Simulation summary

Q: What does PBEsol give for B3PAs2 [Imm2] (remark: without LO-TO splitting)?
A: The highest Γ-point phonon frequency is 776 cm⁻¹.

Measurements on unstrained Tl3AsSe3 (R3m) find a band gap of 1.3 eV.
Task: estimate the PBE0@PBE result for Tl3AsSe3 [R3m] (strained +1.5% in shear between [1-100] and [11-20]).
Answer: calculated minimum vertical band gap 1.595 eV

Task: estimate the PBEsol result for CuPdCoFe [Pmmm] (+1.5% isotropic strain within the (001) plane).
Answer: magnetic moment 1.24 μ_B/atom

Q: What does PBE give for Be15Nb6Mn8 [Fm-3m]?
A: The E_f is -0.13 eV per atom.

Q: What does PBEsol give for PtCoTi2Si2 [P21/m] (+2.4% uniaxial strain parallel to [100])?
A: The largest Si–ligand distance in the first coordination shell is 2.735 Å and the mean transverse strain ε_trans is -0.664 %.

Task: estimate the EAM (force field) result for CuCoW4 [R-3m] (remark: doubtful: it relaxed to a cell whose proportions differ from the given one's by over 8%).
Answer: G_VRH 42.11 GPa, Hill Young's modulus E_H 118.2 GPa, C11 260.1 GPa, C12 175.9 GPa, C13 176.6 GPa and C33 259.0 GPa

Task: estimate the PBEsol+D3(BJ) result for a sheet of CdI2.
Answer: calculated energy band gap 2.38 eV

Task: estimate the PBEsol result for HgMgS2 [R3m].
Answer: minimum optical phonon frequency ω_min at the Γ point (imaginary modes negative) 42.97 cm⁻¹

Task: estimate the PET-OMat-S (machine-learned potential) result for chalcopyrite GaCuSe2 [I-42d] (-0.75% isotropic strain within the (001) plane).
Answer: strain energy per atom 0.598 meV atom⁻¹ and average in-plane stress (tensile positive) -0.568 GPa

Task: estimate the r2SCAN result for Fe6Sr4TeO16 [Fmm2].
Answer: calculated gap between occupied and unoccupied bands at the sampled k-points (may overestimate the band gap, reported as 0 below 0.1 eV) 1.50 eV

Task: estimate the r2SCAN result for Ti5RuAl10 [P4mm].
Answer: E_f -0.49 eV per atom

Q: What does LDA give for Al4Bi2AsSb [P-42m]?
A: The E_f is -0.14 eV per atom.

Q: What does MACE-MPA-0 (machine-learned potential) give for L12-ordered PtFe3 (at 12 GPa) (remark: without LO-TO splitting)?
A: The highest Γ-point phonon frequency is 244 cm⁻¹.

Q: What does PET-MAD-S 1.6+D3(BJ) (machine-learned potential) give for ScAlN2 [P-6m2]?
A: The E_f is -1.72 eV per atom.

Measurements on Al3GaO6 (alloy, R-3c) find a band gap of 7.88 eV (film, XPS energy-loss onset).
Q: What does GW (G₀W₀@PBE) give for Al3GaO6 [R3]?
A: The calculated energy band gap is 7.36 eV.

As measured, HgS (F-43m) has a volume of 25.05 Å³/atom (diffraction).
Task: estimate the PBE+D3(BJ) result for β-HgS [F-43m].
Answer: atomic volume 25.8 Å3/atom

Q: What does PBE give for TiMnSn4 [P6222]?
A: The E_f is -0.11 eV per atom.

Q: What does PBE give for Zn4CdMgO6 [P2/m] (+1.6% isotropic strain within the (001) plane)?
A: The calculated energy band gap is 0.62 eV.

Q: What does PBEsol give for CuCaF4 [I4/mcm] (keeping the CaFeF4 lattice)?
A: The magnetic moment is 0.17 μ_B/atom.

Task: estimate the PBE result for pre-perovskite TiPbO3 [I4/m] (-0.75% isotropic strain within the (110) plane).
Answer: calculated energy band gap 2.46 eV

Q: What does HSE06@PBE give for TaSbO5 [Pm]?
A: The calculated minimum vertical band gap is 3.730 eV.

Q: What does LDA give for a sheet of WSSe (+3% uniaxial strain in its plane, at right angles to a shortest lattice vector)?
A: The directionally averaged hole effective mass (harmonic mean) is 0.418 mₑ.

Task: estimate the PBE result for AlGa3O6 [R3] (-1.5% isotropic strain within the (0001) plane).
Answer: conduction-band effective mass 0.27 mₑ

Task: estimate the PET-OMAD-S+D3(BJ) (machine-learned potential) result for Mo2WSi6 [C222] (-0.8% uniaxial strain parallel to [001]).
Answer: atomic volume 12.8 Å3/atom

Q: What does PBEsol give for B3NP2 [Imm2] (+2% isotropic strain within the (100) plane)?
A: The directionally averaged hole effective mass (harmonic mean) is 0.287 mₑ, the strain energy per atom is 12.88 meV atom⁻¹ and the average in-plane stress (tensile positive) is 10.67 GPa.

Q: What does revPBE+D3(BJ) give for InBi3S3Se3 [R3m] (+2% isotropic strain within the (001) plane)?
A: The conduction-band effective mass is 0.20 mₑ.

Task: estimate the PBE result for M'-YTaO4 [P2/c] (+3% biaxial strain in the (100) plane).
Answer: conduction-band effective mass 1.92 mₑ

Q: What does r2SCAN give for Zn2La [P6/mmm]?
A: The density of states N(E) averaged over approximately E_F ± 0.2 eV is 1.004 states/eV per atom and the mean Fermi speed is 3.307 10⁵ m/s.

Q: What does HSE06@PBE give for Al2Ga2InYSb6 [Cm]?
A: The calculated energy band gap is 0.86 eV.

Q: What does LDA+U give for ZrTiS4 [P-3m1] (+3% biaxial strain in the (0001) plane)?
A: The calculated energy band gap is 0.18 eV.

Q: What does PET-OMAD-S+D3(BJ) (machine-learned potential) give for YPbPI2 [P-6m2] (at 2 GPa)?
A: The atomic volume is 35.6 Å3/atom.

Q: What does PBE give for GaInP2 [Fdd2]?
A: The atomic volume is 23.9 Å3/atom.